compound, symmetry, system, functional, formation energy [eV/atom], observed
monoclinic CuPt₂S₄, P2/m, -, HSE06+D3, -0.42, -
MgV4O10, Amm2, -, hybrid DFT (HSE06), -2.53, -
rhombohedral Ca₄Te₃S, R3m, -, DFT (r2SCAN), -1.74, -
cubic PdIn, Pm3̄m, -, DFT (r2SCAN), -0.57, "formation enthalpy -122.8 kJ/mol, or -0.6364 eV/atom (powder, 320 K, liquid-tin solution calorimetry)"
TlNb4O5F, P4/mmm, -, DFT (r2SCAN), -2.33, -
orthorhombic BaPdBi, Pnma, -, DFT (r2SCAN), -0.81, -
orthorhombic Y₇Cu₂Te₂, Imm2, -, r²SCAN+rVV10, -0.68, -
GaTaO4, I41md, no spin, DFT (r2SCAN), -2.65, -
pyrochlore Cd₂Sb₂O₇, -, -, hybrid DFT (HSE06), -1.37, -
monoclinic CaLaMgSbO₆, P2₁, -, DFT (r2SCAN), -2.87, -
orthorhombic LaInO3, Pnma, -, hybrid DFT (HSE06), -2.60, -
trigonal Ba₆Pt₂Zn, P3̄1m, -, DFT (r2SCAN), -0.51, -
rhombohedral InCr(BO₃)₂, R3̄, -, r²SCAN+U+rVV10, -2.46, -
triclinic BaTi₆O₁₃, P1̄, -, r²SCANh, -3.40, -
monoclinic TlAs, C2/m, -, DFT (r2SCAN), -0.01, -
monoclinic CuV(PO₄)₂, P2₁/m, -, r²SCAN+U, -2.19, -
triclinic Ni₃Fe₂(SeO₃)₆·2H₂O, P1̄, -, r²SCAN+U, -1.14, -
monoclinic BaBiBS₄, C2/m, -, DFT (r2SCAN), -1.11, -
orthorhombic BaIn₄Se₇, Pmn2₁, -, r²SCAN+rVV10, -0.97, -
DyCuSn2, P4/nmm, -, DFT (r2SCAN), -0.48, -
orthorhombic ZrGeTe₃, Pnma, -, r²SCAN+D4, -0.63, -
chalcopyrite CuBS₂, -, -, r²SCAN+rVV10, -0.46, -
monoclinic In₆Se₇, P2₁/m, -, DFT-PBEsol, -0.48, -
V8Rh, I4/mmm, -, DFT (r2SCAN), -0.19, -
tetragonal Ag₂WS₄, I4̄2m, -, r²SCAN+rVV10, -0.35, -
orthorhombic Th₄ZnGa₃, Imm2, -, DFT (r2SCAN), -0.49, -
monoclinic Tb₃GaTe₂, C2/m, -, DFT (r2SCAN), -1.34, -
Nd5Bi4Te, I4/m, -, r²SCAN+rVV10, -1.34, -
monoclinic Mg(BF₄)F, C2/c, -, DFT (r2SCAN), -3.40, -
La4P3Br, R-3m, -, DFT (r2SCAN), -1.83, -
β-BiFeO₃, -, -, r²SCAN+U, -1.51, -
CaTi3O7, Pnma, -, DFT (r2SCAN), -3.29, -